Crystal; Symmetry; System; experimental value; Theory; Result
MgBe7O8; P3m1; -; -; r²SCAN; bulk modulus 205 GPa
trigonal Nb₂TiC₃; P3̄m1; -; -; anisotropic Eliashberg theory in r²SCAN; superconducting temperature by anisotropic Eliashberg theory in r2SCAN 9.5 K
double perovskite WCaSr₂O₆; P2₁/c; -; volume 13.84 Å³/atom (293 K, diffraction); HSE06; volume 13.8 Å³ per atom
orthorhombic MnCdO₃; Pnma; (100) facet; -; r²SCAN+U; surface energy 1.21 J/m²
orthorhombic TlCs₂As₇; P2₁2₁2₁; -; -; r²SCAN+rVV10; "density 4.97 g/cm³; energy above competing phases 3 meV/atom; cohesive energy 2.87 eV/atom"
tetragonal MgPb₄Se₅; I4/m; -; -; r²SCAN+rVV10; formation energy -0.80 eV per atom
KFePt2O6; P-31m; temperature: 300; -; r²SCAN+U; "share of the heat-carrying phonons' scattering that is by four-phonon collisions at 300 K by the Boltzmann equation in r2SCAN+U 18.5 %; free path beyond which half of the heat is carried at 300 K by the Boltzmann equation in r2SCAN+U 15.8 nm"
Fe3RuO6; R3; -; -; r²SCAN+U; "shear modulus 70 GPa; Young's modulus 189 GPa"
rhombohedral V₂B₂C; R3̄m; -; -; PBEsol; "density 5.53 g/cm³; energy above competing phases 84 meV/atom; states at Fermi level 0.58 per eV per atom"
FeO; C2/m; -; -; HSE06; calculated least direct gap 1.72 eV
orthorhombic rubidium germanium triiodide (RbGeI₃); Pna2₁; -; -; a switching path (energies and Berry phases in r²SCAN+rVV10); ideal switching field 7.7 MV/cm
Ba3GaN3H2; P21; -; -; r²SCAN; net magnetic moment 0.00 μB per atom
monoclinic scandium sesquisulfide (Sc₂S₃); C2/m; (101̄) facet; -; r²SCAN; ionization potential 6.16 eV
hexagonal IrRh₂Te₃; P6₃/mmc; -; -; r²SCAN+rVV10; volume 19.9 Å³ per atom
tetragonal InTi₃; I4/mmm; -; -; r²SCAN; formation energy -0.20 eV per atom
orthorhombic lithium nickelate (LiNiO₂); Pmmn; -; -; r²SCAN+U, with HSE06's ε∞; highest vibration at Γ, with the longitudinal shift 727 cm⁻¹
cubic In₄O₆F; P4̄3m; -; -; G0W0@r²SCAN; "narrowing of the bands at the Fermi level by G0W0 from r2SCAN 0.00 %; occupied bandwidth by G0W0 from r2SCAN 7.99 eV; quasiparticle weight Z at the Fermi level by G0W0 from r2SCAN 0.54"
hexagonal AgBa₅P₃; P6₃/mcm; -; -; r²SCAN; "density 4.86 g/cm³; energy above competing phases 95 meV/atom; cohesive energy 3.57 eV/atom"
orthorhombic Pt₂CuO₃; Cccm; (311) facet; -; r²SCAN+rVV10; ionization potential 5.59 eV
cubic Fe₇Ti₅Sb₄; P4̄3m; -; -; r²SCAN; "shear modulus 74 GPa; Young's modulus 188 GPa"
tetragonal BeNiMg₂Ge₂; P4̄m2; (001) facet, no spin; -; r²SCAN; work function 3.79 eV
tetragonal CuBS₂; I4̄2d; carriers: electrons; -; PBEsol, with the gap widened to HSE06's; "electronic permittivity with the gap widened to HSE06's 7.3; static permittivity with the gap widened to HSE06's 8.5"
rhombohedral Ta₆CoZnCu₈O₂₄; R3̄; -; -; r²SCAN+U; "free path beyond which half of the heat is carried at 300 K by the Boltzmann equation in r2SCAN+U 3.3 nm; share of the heat-carrying phonons' scattering that is by four-phonon collisions at 300 K by the Boltzmann equation in r2SCAN+U 26.7 %"
orthorhombic nickel(IV) oxide (NiO₂); Pnnm; -; -; r²SCAN; "shear modulus 133 GPa; Young's modulus 336 GPa"